Computed values

cubic Sc3GeO [Pm-3m, no. 221]
functional: DFT-PBE
theoretical density: 4.52 g/cm3
formation energy with respect to competing phases: 130 meV atom⁻¹
crystal binding energy relative to isolated atoms: 5.35 eV/atom
Fermi-level density of states: 0.99 per eV per atom

orthorhombic cobalt platinum germanide (Co6PtGe) [Pmm2, no. 25]
functional: DFT-PBE
theoretical density: 10.87 g/cm3
formation energy with respect to competing phases: 61 meV atom⁻¹
crystal binding energy relative to isolated atoms: 4.98 eV/atom
Fermi-level density of states: 1.27 per eV per atom

YCoAl2 [Cmcm]
functional: DFT (r2SCAN)
cell volume per atom: 17.6 Å^3/atom

trigonal ordered Cs0.5Li1.5CdSe2 [P3m1, no. 156]
functional: hybrid DFT (HSE06)
computed smallest direct band-gap energy Eg,dir: 1.97 eV

Rb3Au3As2 [R-3m]
functional: DFT (r2SCAN)
net magnetization: 0.00 Bohr magnetons per atom

Pb2BiSbO6 [R-3]
functional: DFT (r2SCAN)
high-frequency dielectric constant ε∞ (r2SCAN): 6.05

tetragonal VFeCl2F4 [P4_2nm, no. 102]
functional: r2SCAN+U
net magnetization: 0.38 Bohr magnetons per atom

wurtz-stannite copper zinc silicon sulfide
functional: DFT-PBE
net magnetization: 0.00 Bohr magnetons per atom

scheelite strontium tungstate [I4_1/a, no. 88]
functional: DFT (r2SCAN)
B0: 73 GPa
expt.: bulk modulus = 63 GPa (scheelite, powder, ADXRD in diamond-anvil cell)

orthorhombic Cs2FeO5P [Ama2, no. 40]
functional: r2SCAN+U
computed smallest direct band-gap energy Eg,dir: 3.33 eV

orthorhombic iron beryllium silicide (FeBeSi) [Fdd2, no. 43]
functional: DFT (r2SCAN)
cell volume per atom: 9.6 Å^3/atom

Mn2SiO4 [Pnma]
functional: r2SCAN+U
theoretical density: 4.12 g/cm3
formation energy with respect to competing phases: -30 meV atom⁻¹
expt.: density = 4.11 g/cm³ (tephroite)

cubic thallium silver scandium iodide (Tl2AgScI6) [Fm-3m, no. 225]
functional: DFT (r2SCAN)
net magnetization: 0.00 Bohr magnetons per atom

NaBaSb [P-62m]
functional: PBEsol, harmonic
PBEsol frequency of the lowest zone-center optical mode (imaginary given as negative): 66 cm-1
highest Γ-point phonon frequency without LO-TO splitting (PBEsol): 177 cm-1
minimum phonon wavenumber over wave vectors that double the unit cell (DFT-PBEsol, negative when imaginary): 35 cm-1
largest imaginary phonon frequency from PBEsol (shown as negative, 0 if none): 0 cm-1
ω_max (PBEsol phonons): 180 cm-1
PBEsol mean phonon frequency ⟨ω⟩: 101 cm-1

ZnBe3MnS5 [P3m1]
functional: r2SCAN+rVV10
net magnetization: 0.00 Bohr magnetons per atom

rhombohedral ScHI [R-3m, no. 166]
functional: vdW-DF3-opt2
formation energy per atom: -0.96 eV/atom

K3Ag2Cu2O8 [P-1]
functional: DFT (r2SCAN)
net magnetization: 0.07 Bohr magnetons per atom

Fe2Co4NiCu [I4/mmm]
functional: DFT (r2SCAN)
formation energy per atom: 0.01 eV/atom

MgZnTi2O6 [R3]
functional: DFT (r2SCAN)
high-frequency dielectric constant ε∞ (r2SCAN): 4.86

orthorhombic ordered Ba0.5Sr0.5HfTe3 [Pmn2_1, no. 31]
functional: r2SCAN+rVV10
theoretical density: 6.77 g/cm3
formation energy with respect to competing phases: 64 meV atom⁻¹
crystal binding energy relative to isolated atoms: 4.61 eV/atom

monoclinic Sb2O3 (antimony(III) oxide) [P2_1/m, no. 11]
functional: r2SCAN+rVV10
net magnetization: 0.00 Bohr magnetons per atom

monoclinic iron vanadium oxide (Fe3VO6) [C2/m, no. 12]
functional: r2SCAN+U
formation energy per atom: -1.87 eV/atom

MgZn2-type BaNa2
functional: DFT (r2SCAN)
cell volume per atom: 47.1 Å^3/atom
expt.: volume = 47.33 Å³/atom (diffraction)

monoclinic CuAgSiS3 [Cc, no. 9]
functional: r2SCANh
formation energy per atom: -0.54 eV/atom